Simulation summary

CoFe (#65), (010) face, 11.9 Å slab by DFT-LDA => calculated band-gap energy 0.00 eV; vs measured: bulk CoFe (phase not stated): band gap = 0 eV (metallic, no gap)
In2Al4AsP5 (#156) by PET-OMat-S (machine-learned potential) => formation enthalpy -0.45 eV/atom
HfSi5N8 (#82) by DFT (PBE) => calculated max. energy gap near EF 3.479 eV, calculated ε(lowest unoccupied) − ε(highest occupied) 3.479 eV
NaBiTe2 (#166) by DFT (PBE) => unit-cell edge length a 4.510 Å, cell parameter along the c axis 22.91 Å
α-LiAlO2, (11-20) face, 4.2 Å slab by HSE06@PBE => calculated band-gap energy 4.13 eV
Sc2SiGeO7 (#8) by revPBE (remark: doubtful) => orientationally averaged effective hole mass (harmonic average) 3.211 m_0
Li2Mg3As2S (#123), Ge substituting for As, sublattice concentration 1/8 by AM05 => average DOS within approximately ±0.4 eV of the Fermi level 0.217 states/eV per atom
rock-salt YN (#225), (001) face, 4.9 Å slab by DFT (PBEsol) => VBM depth below vacuum 2.95 eV
Ti2TaW3 (P3m1), (11-20) surface, 6.7 Å film by PET-OMAD-S (machine-learned potential) => surface energy per unit area 2.71 J m⁻²
Sn4SSe2Te (#6), 2D form, 1 ML by HSE06@PBE => calculated band-gap energy 1.01 eV
BiSbSe2Te (#160), 2D form, 1 ML by PBEsol+D3(BJ) => cleavage energy Ecl 0.71 J m⁻²
LaSH (#129), (100) face, 8.1 Å slab by revPBE+D3(BJ) => electron affinity χ 2.60 eV
InAlP2 (#8) by DFT (PBE) => arithmetic mean of the Voigt and Reuss shear moduli 38.40 GPa, Young's modulus (Voigt–Reuss–Hill average) 97.53 GPa, ν (Hill average) 0.270, Vickers hardness predicted by an empirical model 5.798 GPa, isotropic aggregate VP 5.809 km s⁻¹, isotropic aggregate VS 3.261 km s⁻¹
orthorhombic PtSi by DFT (PBE) => atomic volume 15.4 Å^3/atom; vs measured: volume = 14.95 Å³/atom (diffraction)
SrPd2Ge2 (I4/mmm), (100) surface, 8.7 Å film by DFT (r2SCAN) => average DOS within approximately ±0.2 eV of the Fermi level 0.564 states/eV per atom
HfTa2C3 (Immm), B substituting for C (site 1 of 2), under -1.5% of biaxial strain in the (001) plane ({110} on the underlying cubic axes), 1 in 15 by DFT (PBEsol) => average DOS within approximately ±0.4 eV of the Fermi level 0.264 states/eV per atom
Zr2SnPtS8 (C2/m) by hybrid DFT (HSE06) => calculated band-gap energy 1.26 eV
FeCo2Pt (#47), (110) face, 4.2 Å slab by DFT (r2SCAN) => net magnetization 1.85 Bohr magnetons per atom
α-cristobalite SiO2, (001) face, 8.9 Å slab by PW91 => calculated band-gap energy 3.53 eV; vs measured: bulk SiO2 (phase not stated): band gap = 9.0 eV (300 K)
ZrSn2S6 (C2/m), sheet, 2 layers by rev-vdW-DF2 => VBM depth below vacuum 6.75 eV
Al2PbGeI2 (#156), 2D form, 2-layer by PBE+D3(BJ) (remark: doubtful) => E_vac − EF 3.86 eV
In3GaTe2Se2 (#156), P substituting for Se (next to 3 Ga), sublattice concentration 1/8 by PBE+D3(BJ) (remark: doubtful) => total spin moment per cell 0.135 μB, maximum local spin moment 0.017 μB
TiW2MoSe4Te3S (#6) by SCAN (remark: doubtful: it includes the strain energy of another functional's geometry) => energy relative to the composition-weighted average of W3MoSe4Te3S and Ti3MoSe4Te3S in their Pm forms 20.57 meV atom⁻¹
BaSi6N8O (#8), Al substituting for Si (next to 3 N and 1 O), sublattice concentration 1/12 by hybrid DFT (HSE06) (remark: doubtful: the run may have ended in a false, metastable or unconverged electronic or spin state) => calculated max. energy gap near EF 5.202 eV, calculated ε(lowest unoccupied) − ε(highest occupied) 0.000 eV, total spin moment per cell 0.500 μB, maximum local spin moment 0.094 μB
SnGe9 (#8), Ga substituting for Ge (site 5 of 9), sublattice concentration 1/27 by DFT (PBEsol) (remark: doubtful) => average DOS within approximately ±0.4 eV of the Fermi level 0.117 states/eV per atom
WVC (#156) by vdW-DF-cx => average DOS within approximately ±0.4 eV of the Fermi level 0.468 states/eV per atom
CdSnSb2 (#156) by optB88-vdW => average DOS within approximately ±0.2 eV of the Fermi level 0.279 states/eV per atom, Fermi velocity averaged over the Fermi surface 3.200 10⁵ m/s, arithmetic mean of the Voigt and Reuss shear moduli 10.71 GPa, Young's modulus (Voigt–Reuss–Hill average) 29.06 GPa, single-crystal elastic constant C11 51.66 GPa, single-crystal elastic constant C12 34.10 GPa
NaYS2 (#166), (11-20) face, 5.9 Å slab by DFT (r2SCAN) => surface energy per unit area 1.04 J m⁻²
MnFe3 (Cmmm) by DFT (PBEsol) => formation enthalpy 0.04 eV/atom
Ni3Fe, film, in (111) orientation,, ca. 8 Å thick, outermost nickel exchanged for cobalt by DFT (PBE) => net magnetization 1.59 Bohr magnetons per atom
Fe3Co (#71) by DFT-LDA => net magnetization 2.36 Bohr magnetons per atom; vs measured: Fe0.75Co0.25 (alloy, Im-3m): saturation moment per atom = 2.45 μB (magnetization)
MgSiO3 (C2/m) by RPBE => conduction-band effective mass 0.43 m_0